compound  symmetry  system  theory  remark  result  experiment
Ba2TaSnO6  P4/mmm  -  MACE-MPA-0 (machine-learned potential)  -  shear modulus (VRH average) 71.52 GPa; polycrystalline Young's modulus (Hill) 173.1 GPa; C11 222.8 GPa; C12 56.97 GPa; C13 46.64 GPa; C33 161.2 GPa  -
Cl₂Mg  -  2D slab  LAK  -  theoretical smallest valence-to-conduction band gap at the same k-point 7.287 eV  -
InMg₅  P6̄2m  -0.75% [0001] uniaxial strain  GGA-PBE  doubtful  DOS within ~0.2 eV of E_F 0.436 states/eV per atom  -
simple cubic Bi  -  -  r2SCAN meta-GGA  doubtful: it includes the strain energy of another functional's geometry  ΔE (vs. C2/m phase) -15.99 meV/atom  -
AsGa₃In₄Sb₆  R3m  -  PET-OMat-S (machine-learned potential)  -  mean atomic volume 32.7 Å3/atom  -
ZrSi2O6  C2  +2% uniaxial strain along [100]  GLLB-SC  -  electron effective mass m* 0.68 m₀  -
MnPTe3  R-3  -  rev-vdW-DF2  -  mean atomic volume 24.6 Å3/atom  -
SnSiGe2  P3m1  +1.2% uniaxial strain along [11-20]  GGA-PBE  -  lowest zone-center optical phonon frequency (negative if imaginary) 40.97 cm^-1  -
CaZn₅  P6/mmm  -  GGA-PBE  doubtful: the k-mesh, or the interpolation on it, may be too coarse  DOS within ~0.2 eV of E_F 0.369 states/eV per atom  -
S  P3₂21  -3% [11̄00] uniaxial strain  GW (G₀W₀@PBE)  -  theoretical smallest valence-to-conduction band gap at the same k-point 3.136 eV  -
Au₂In₆Sn  P3̄m1  (0001) biaxial strain, ε = -1.2%  r2SCAN meta-GGA  doubtful  DOS within ~0.4 eV of E_F 0.312 states/eV per atom; strain-induced change in total energy 2.244 meV/atom  -
NbSi5C3Ge3  P3m1  +1.2% biaxial strain in the (0001) plane  GFN1-xTB (tight binding)  -  DOS within ~0.4 eV of E_F 0.528 states/eV per atom; strain-induced change in total energy 2.096 meV/atom; mean in-plane normal stress in the tension-positive convention 1.712 GPa  -
CoScTaV  P4mm  lattice fixed to that of ScTaMnCo  r2SCAN meta-GGA  -  DOS within ~0.2 eV of E_F 0.555 states/eV per atom; average v_F 3.456 10⁵ m/s; spin polarization near E_F 24.60 %; maximum site-projected spin moment 1.637 μB  -
ScBiO3  Pm-3m  -  MACE-MPA-0 (machine-learned potential)  -  mean atomic volume 13.6 Å3/atom  ScBiO3 (C2): volume 13.73 Å³/atom (diffraction)
HfNbO₈V₂  C2/m  ferromagnetic  DFT-LDA  doubtful  DOS within ~0.4 eV of E_F 0.512 states/eV per atom; spin polarization near E_F 89.62 %  -
hcp Ru  -  -  DFT-LDA  -  DOS within ~0.2 eV of E_F 0.831 states/eV per atom  -
AuCuO4  Amm2  -  optB88-vdW  -  DOS within ~0.2 eV of E_F 0.644 states/eV per atom  -
wurtzite BeO  P6₃mc  (0001) biaxial strain, ε = -0.5%  GGA-PBEsol  -  lowest zone-center optical phonon frequency (negative if imaginary) 322.4 cm^-1; average high-frequency dielectric constant 3.123  unstrained BeO (P63mc): electronic permittivity 3 (optical dielectric constant)
h-BN  -  uniaxially strained by +3% along [0001], zero transverse strain  r2SCAN+rVV10  -  electron effective mass m* 0.58 m₀  -
HfSSe₃W  P3m1  -  rev-vdW-DF2  -  mean atomic volume 21.8 Å3/atom  -
GeSi₃Ti₂W₂  Pmm2  -  GGA-PBEsol  -  formation enthalpy -0.33 eV atom⁻¹  -
CNTaV  Pmm2  +1.5% [100] uniaxial strain  r2SCAN meta-GGA  -  DOS within ~0.2 eV of E_F 0.646 states/eV per atom; strain-induced change in total energy 5.301 meV/atom; longitudinal stress in uniaxial tension (+) or compression (−) 11.35 GPa  -
CuZrWO6  P42nm  -  PET-OMat-S (machine-learned potential)  -  lowest zone-center optical phonon frequency (negative if imaginary) -161.6 cm^-1  -
Mg₃MnO₆Zn₂  P3m1  ordered P3m1 structure with 12% unlike-atom pairs  GGA-PBEsol  -  net magnetization 0.41 Bohr magnetons per atom  -